DFT results

| Formula | Space group | System | Theory | Remark | Result | experiment |
|---|---|---|---|---|---|---|
| sulvanite Cu3VS4 | P-43m, cubic | - | PET-MAD-S 1.6 (machine-learned potential) | - | cell volume per atom 19.7 Å³ per atom | volume 19.59 Å³/atom (diffraction) |
| ordered Na0.5Li0.5RuO3 | C2, monoclinic | - | revTPSS | doubtful: it includes the strain energy of another functional's geometry | formation energy from the elements -1.14 eV per atom | - |
| Ni7Pb | Fm-3m | - | DFT (PBEsol) | - | mass per unit volume 10.84 g/cm³; mean NN distance 2.558 Å; cell length a 7.235 Å; mean Pb-site bond distance (CN = 12) 2.558 Å | - |
| ordered NbSe0.75S1.25 | Cm, monoclinic | Cm order with 50% unlike pairs | PET-MAD-S 1.6 (machine-learned potential) | doubtful: it includes the strain energy of another functional's geometry | total energy with respect to the Cm configuration with 58% unlike-atom pairs -0.195 meV atom⁻¹ | - |
| CsGeSb | P63mc | - | DFT (PBEsol) | - | G_H 15.88 GPa; VRH Young's modulus 39.98 GPa; C11 47.53 GPa; C12 20.72 GPa; C13 15.57 GPa; C33 49.64 GPa | - |
| ordered Cd0.125Zn0.875Te | P3m1, trigonal | - | DFT (r2SCAN) | - | electron band mass 0.11 m_0 | - |
| WAs | P4/nmm, tetragonal | on the lattice of WSi | SCAN | - | near-Fermi-level density of states (DOS, window half-width ≈ 0.2 eV) 0.392 states/eV per atom; Fermi-surface average of v_F 7.249 10⁵ m/s | - |
| NiRh3Co4 | P4mm, tetragonal | -2.25% uniaxial strain along [110] | DFT (PBEsol) | - | cell length a 2.571 Å; cell parameter along the c axis 14.04 Å; mass per unit volume 10.79 g/cm³; mean NN distance 2.481 Å; minimum distance from Ni to its nearest neighbors 2.551 Å; longest Ni bond length in the first coordination shell 2.587 Å | - |
| TaCoCu2Al4 | P4/mmm | - | MACE-MPA-0 (machine-learned potential) | doubtful: it relaxed to a cell whose proportions differ from the given one's by over 8% | cell volume per atom 13.8 Å³ per atom | - |
| Sn3InN | Pm-3m, cubic | - | DFT-LDA | - | near-Fermi-level density of states (DOS, window half-width ≈ 0.2 eV) 0.529 states/eV per atom | - |
| NbTaGe | I4/mmm, tetragonal | - | r²SCAN-L | doubtful: it includes the strain energy of another functional's geometry | formation energy from the elements -0.30 eV per atom | - |
| Ca2TaPt4Si3 | P-4m2, tetragonal | - | DFT (PBEsol) | - | compression modulus 144 GPa | - |
| Fe2N | P-31m | - | hybrid DFT (HSE06) | - | largest on-site spin moment 3.104 Bohr magnetons | Fe2N (Pbcn): ordered moment 0.06 μB (for Fe, average moment per Fe) |
| V2CrFe | Fm-3m, cubic | on the lattice of V2MoFe | DFT (PBEsol) | - | compression modulus 172 GPa | - |
| Ca5N2SeS | Cm, monoclinic | - | hybrid DFT (HSE06) | - | Ca-site bond distance averaged over the first neighbor shell 2.483 Å | - |
| ordered AgAl0.75Ga0.25Te2 | Cm, monoclinic | -1.5% uniaxial strain along [001] | hybrid DFT (HSE06) | doubtful | calculated E_g^dir 0.473 eV | - |